LiMgPdSn in F$\bar{4}$3m, no. 216 / PBEsol / V/N 16.6 Å^3/atom [experiment: volume 16.54 Å³/atom (diffraction)]
cubic ReO$_{3}$, P = 5 GPa / PBE / V/N 13.0 Å^3/atom [experiment: ReO3 (Pm-3m) at ambient pressure: volume 13.02 Å³/atom (diffraction)]